DFT results

At the LDA level, an ultrathin sheet of Sb2S3 shows a calculated band gap of 0.6 eV.

At the r2SCAN level, an ultrathin sheet of ordered In0.5Ga0.5S (+1.5% in-plane biaxial strain) shows an energy relative to the unstrained cell of 3.729 meV/atom and a mean in-plane stress, positive in tension of 1.385 N/m.

According to PET-OMAD-S (machine-learned potential), rhombohedral ordered HgSe0.25Te0.75 (R3m) has a bulk modulus of 43 GPa.

According to PBEsol, a sheet of ZrS2 (+2.4% uniaxial strain in its plane, at right angles to a shortest lattice vector) has an electron affinity of 5.3 eV.

According to LDA, tetragonal BaLaMn2O6 (P4/mmm) (nonmagnetic calculation) has a density of states within about 0.2 eV of the Fermi level of 1.156 states/eV per atom.

At the PBEsol level, cubic Mg3PCl3 (Pm-3m) shows a static dielectric constant of 14.

According to PBEsol, monoclinic ordered YGa1.5Al0.5N3 (Cm) has a hole mass (harmonic mean over directions) of 1.302 m_e.

At the PET-OMat-S (machine-learned potential) level, Ba2Fe2OS2F2 (I4/mmm) shows a volume of 19 Å³/atom. Experimentally, it has a volume of 18.03 Å³/atom (diffraction).

At the PBE level, trigonal YScInN3 (P3m1) (remark: doubtful: it includes the strain energy of another functional's geometry) shows a formation energy of -1.1 eV/atom.

At the PBE level, an ultrathin sheet of ordered Mo0.25W0.75S0.5Se1.5 (-3% in-plane biaxial strain) (remark: doubtful) shows an electron affinity of 3.5 eV.

According to BLYP, tetragonal WO3 (P4/nmm) has a volume of 15 Å³/atom. Measurements on WO3 (P4/nmm) find a volume of 13.83 Å³/atom (diffraction).

At the HSE06@PBE level, an ultrathin sheet of ordered HfSe0.75S1.25 (-2.4% in-plane biaxial strain) shows a calculated smallest direct gap of 1.121 eV.

At the HSEsol level, BaSrRuTiO6 (F-43m) shows a net magnetic moment of 0.2 μB/atom.

At the r²SCAN+rVV10 level, tetragonal RuPdZnPb (P4mm) ((001)-plane biaxial strain: +0.8%) shows a volume of 16 Å³/atom.

According to rigid-ion Morse (force field), Ca2ZrTiO6 (I4/m) has a volume of 12 Å³/atom.

According to PBE, InAlAsBi (Pmm2) (remark: without LO-TO splitting) has a highest zone-center phonon frequency of 301 cm-1.

At the PBE level, 4H-SiC (P63mc) (at 2.5 GPa) shows a calculated band gap of 2.2 eV. Experimentally, SiC (4H, P63mc) at ambient pressure has a band gap of 3.26 eV (indirect).

At the PBE level, orthorhombic Ti2N2O (Cmc21) shows a volume of 17 Å³/atom.

At the PBEsol level, VMo3 (Cmmm) shows a calculated band gap of 0.0 eV.

At the vdW-DF2 level, hexagonal Ti4ZnGeC2 (P-6m2) shows a formation energy of -0.7 eV/atom.

At the r2SCAN level, Ga6AsSb5 (Cm) (-1% biaxial strain in the (001) plane) shows a lattice constant a of 18.42 Å, a lattice constant b of 4.249 Å, a lattice constant c of 8.623 Å, a density of 5.570 g/cm³, a mean distance to the nearest neighbour of 2.579 Å and a shortest distance from Ga to its first shell of neighbours of 2.479 Å.

At the PET-OMAD-S (machine-learned potential) level, tetragonal Na8IrPtO8 (P4/m) (uniaxial strain ε = +2.4% along [110]) shows an energy relative to the unstrained cell of 1.842 meV/atom and a uniaxial stress, positive in tension of 1.677 GPa.

According to PBEsol, orthorhombic Mg2ZnO3 (Immm) (+4.5% biaxial strain parallel to (001), zero out-of-plane strain) has a mean electron effective mass of 0.26 m_e.

At the rev-vdW-DF2 level, hexagonal Ga2PCl (P-6m2) shows a density of 2.977 g/cm³, a mean distance to the nearest neighbour of 2.475 Å, a lattice constant a of 3.856 Å, a lattice constant c of 17.84 Å and a mean distance from the Ga site to its 3 nearest neighbours of 2.475 Å.

At the rev-vdW-DF2 level, trigonal Lu2Ge2O5 (P-3m1) shows a volume of 14 Å³/atom.

According to PET-MAD-S 1.6 (machine-learned potential), cubic ordered Ge2.5Si0.5N4 (F-43m) (uniaxially strained by +1.5% along [001], zero transverse strain) has an energy relative to the unstrained cell of 2.722 meV/atom and a uniaxial stress, positive in tension of 5.945 GPa.

According to PBE+U, orthorhombic TlCr5O8 (Pmna) has a largest spin moment on one atom of 3.710 μB.

At the PBEsol level, monoclinic ordered NbWAs1.5P2.5 (Cm) (uniaxial strain ε = +2% along [010]) (remark: doubtful: the average over energy may be far from the value at the Fermi level itself, and can even change the other way) shows a density of states within about 0.4 eV of the Fermi level of 0.306 states/eV per atom.

At the Stillinger-Weber (force field) level, monoclinic Cd6S3Se2Te (Cm) (uniaxial strain ε = +0.8% along [010]) shows an energy relative to the unstrained cell of 0.422 meV/atom and a uniaxial stress, positive in tension of 0.636 GPa.

At the PBEsol level, orthorhombic GeZrO4 (Cmmm) shows a static dielectric constant of 24.

At the PBE level, tetragonal ZrSiO (P4/nmm) shows a density of states within about 0.2 eV of the Fermi level of 0.183 states/eV per atom, a shear modulus (Hill average) of 111.5 GPa, a Young's modulus (Hill average) of 275.3 GPa, an elastic constant C11 of 315.1 GPa, an elastic constant C12 of 97.36 GPa and an elastic constant C13 of 83.27 GPa.

At the r2SCAN level, orthorhombic HfZr2GeO8 (C222) shows a volume of 13 Å³/atom.